First-principles data

rhombohedral NbLiO3 in R3c, no. 161 was studied in PW91, where its average volume per atom equals 11.0 Å^3/atom. When NbLiO3 (R3c) is measured, the volume is 10.62 Å³/atom (300 K, diffraction).
Within rev-vdW-DF2, monoclinic Ni2PAsSe6 in Cm, no. 8 ((001) plane strained biaxially by -2.4%) is found to have an average volume per atom of 20.3 Å^3/atom.
monoclinic PtNbSe4 in P2/m, no. 10 was studied in r2SCAN+D3(BJ), where its average volume per atom equals 22.4 Å^3/atom.
rhombohedral PbMgSe2 in R-3m, no. 166 was studied in MACE-MPA-0 (machine-learned potential), where its average volume per atom equals 25.5 Å^3/atom.
trigonal Al3NiRhIr in P3m1, no. 156 was studied in vdW-DF-cx, where its average volume per atom equals 13.1 Å^3/atom.
rhombohedral HgPbTe2 in R-3m, no. 166 (under 2 GPa) was studied in PET-OMAD-S (machine-learned potential), where its average volume per atom equals 28.8 Å^3/atom.
Within PBE, tetragonal TiHfSr2O6 in I4/m, no. 87 ((001) plane strained biaxially by +2.25%) is found to have an average volume per atom of 13.5 Å^3/atom.
Within PET-OMAD-S (machine-learned potential), triclinic CuIr in P-1, no. 2 is found to have an average volume per atom of 13.5 Å^3/atom.
Within PBE+D3(BJ), ZrSn3S8 in C2/m is found to have an average volume per atom of 22.4 Å^3/atom.
Within PBE, orthorhombic Hf3P2Se2S in Amm2, no. 38 (under 4.5 GPa) is found to have an average volume per atom of 19.5 Å^3/atom.
Sn3Ge3N8 in R-3m was studied in PBEsol, where its average volume per atom equals 11.6 Å^3/atom.
Within PBE, tetragonal NiCoFe2 in P4/mmm, no. 123 is found to have an average volume per atom of 11.5 Å^3/atom.